Calculated properties

* cubic perovskite rubidium manganese trifluoride: PBEsol0 (remark: not the ground state) largest spin moment on one atom 4.656 μB
* δ-AuSn: revPBE (remark: doubtful: it includes the strain energy of another functional's geometry) formation energy -0.1 eV/atom; vs experiment: formation enthalpy -30.5 kJ/mol (at 273 K, by metal solution calorimetry)